* monoclinic Ca2CdIBr5 [No. 8]: r2SCAN+D3(BJ) enthalpy of formation -2.02 eV/atom
* tetragonal LaAu2Zn2 [No. 139], +1.5% uniaxial strain along [001]: HSE06 hybrid DFT (remark: without LO-TO splitting) top zone-centre optical mode 157 cm-1
* cubic copper(I) tetracyanoborate [No. 215], -2.4% biaxial strain in the (111) plane: PET-OMAD-S (machine-learned potential) mean atomic volume 15.3 Å3/atom
* rhombohedral Mg4S3Te [No. 160]: DFT (PBEsol) effective mass of electrons 0.23 m_0
* rhombohedral Mg4ZnO5 [No. 166], -1.6% biaxial strain in the (0001) plane: DFT (PBEsol) mean atomic volume 9.2 Å3/atom
* monoclinic In4Al3P6Bi [No. 8]: r2SCAN meta-GGA (remark: doubtful) average ε∞ 9.726, polarization-averaged long-wavelength refractive index 3.119
* trigonal zinc(II) sulfide [No. 156], -0.5% biaxial strain in the (10-10) plane: mBJ calculated smallest direct gap 3.709 eV; vs expt.: unstrained ZnS (zincblende, F-43m): band gap = 3.85 eV (19 K, measured value quoted from literature)
* tetragonal In2SrF4 [No. 139]: DFT-LDA bulk modulus B0 40 GPa
* monoclinic Li2Al2Se3Te [No. 5]: HSE06 hybrid DFT calculated energy gap 3.54 eV
* Rb2CdF4 [I4/mmm]: r2SCAN meta-GGA enthalpy of formation -2.77 eV/atom
* SrAl4O7 [C2/c], +2% biaxial strain in the (001) plane: DFT (PBEsol) lowest q = 0 optical phonon frequency ν_opt (minus sign if imaginary) 95.56 cm-1, average ε∞ 2.832, polarization-averaged long-wavelength refractive index 1.683; vs expt.: unstrained SrAl4O7 (C2/c): refractive index = 1.614 (at 589 nm, least principal value)
* orthorhombic TiCuB [No. 63]: MACE-MPA-0 (machine-learned potential) mean atomic volume 10.9 Å3/atom
* tetragonal LiCa2SbO [No. 123]: DFT (PBEsol) lowest q = 0 optical phonon frequency ν_opt (minus sign if imaginary) 116.2 cm-1, average lattice thermal conductivity at 300 K 3.734 W/(m·K), lattice contribution to the thermal conductivity normal to the c axis at 300 K 4.099 W/(m·K), phonon thermal conductivity along the c-axis at 300 K 3.006 W/(m·K), direction-averaged lattice contribution to the thermal conductivity at 300 K with every element isotopically pure 3.766 W/(m·K)
* MgV2S6 [C2/m], -1.5% biaxial strain in the (001) plane: PET-OMAD-S (machine-learned potential) energy relative to the unstrained structure 1.945 meV atom⁻¹, mean biaxial stress (tension positive) -0.839 GPa
* LuAlSi2 [P-3m1]: DFT (PBEsol) bulk modulus B0 88 GPa
* tetragonal BaAgSeF [No. 129], +3% uniaxial strain along [100], other dimensions held: GLLB-SC calculated smallest direct gap 2.470 eV
* Zn2PBr [P-4m2]: DFT (PBEsol) (remark: without LO-TO splitting) top zone-centre optical mode 397 cm-1
* rhombohedral K2ZnGeCl6 [No. 146], +3% biaxial strain in the (10-10) plane, other dimensions held: HSE06 hybrid DFT calculated energy gap 4.86 eV
* tetragonal NbRuCo2 [No. 123], +4.5% shear strain between [001] and [110]: r2SCAN meta-GGA average nearest-neighbour interatomic distance 2.576 angstrom, shortest bond length from Ru to its first coordination sphere 2.576 angstrom, longest Ru bond length in the first coordination shell 2.660 angstrom
* orthorhombic MgRuZn [No. 74]: SCAN+rVV10 N(E) within ~0.2 eV of EF 0.434 states/eV per atom
* ScZn2 [Cmmm]: HSEsol N(E) within ~0.4 eV of EF 0.488 states/eV per atom
* rhombohedral scandium sesquitelluride [No. 167]: HSE06 hybrid DFT calculated energy gap 1.06 eV
* trigonal InAl5P3Sb3 [No. 156]: MACE-MPA-0 (machine-learned potential) lowest q = 0 optical phonon frequency ν_opt (minus sign if imaginary) 31.12 cm-1
* orthorhombic VWIrNi [No. 47]: PBEsol+DMFT largest long-lived d-shell local moment in the paramagnetic state 0.145 Bohr magnetons, max. instantaneous d moment 1.812 Bohr magnetons, mass enhancement factor 1.161
* AuInAt4 [I-4], on the lattice of AgInAt4: DFT (PBEsol) lowest q = 0 optical phonon frequency ν_opt (minus sign if imaginary) 15.14 cm-1
* CsPH2 [Imm2]: DFT-LDA effective mass of electrons 0.33 m_0
* Hf2Ti2N4SO [Amm2]: DFT (PBEsol) (remark: doubtful) average ε∞ 8.299, polarization-averaged long-wavelength refractive index 2.881
* orthorhombic tin monotelluride [No. 62], -1% biaxial strain in the (100) plane: r2SCAN+rVV10 unit cell dimension a 12.28 angstrom, length of lattice vector b 4.376 angstrom, unit-cell parameter c 4.722 angstrom, ρ_calc 6.450 g/cm³, average nearest-neighbour interatomic distance 2.948 angstrom, shortest bond length from Te to its first coordination sphere 2.948 angstrom; vs expt.: unstrained SnTe (Fm-3m): density = 6.445 g/cm³ (single crystal, 300 K)
* tetragonal W2SiP [No. 99]: PET-OMat-S (machine-learned potential) elastic modulus C44 155.4 GPa, Poisson's ratio (Hill) 0.228, longitudinal sound speed in the polycrystalline material 5.872 km/s, shear sound speed (polycrystalline) 3.484 km/s, θD from elastic constants 475.4 K
* orthorhombic IrCoGeSi [No. 31]: BEEF-vdW enthalpy of formation -0.37 eV/atom
* tetragonal TiZnGa2 [No. 123]: DFT-LDA enthalpy of formation -0.49 eV/atom
* rhombohedral InAl4SbAs4 [No. 160]: r2SCAN meta-GGA (remark: without LO-TO splitting) top zone-centre optical mode 380 cm-1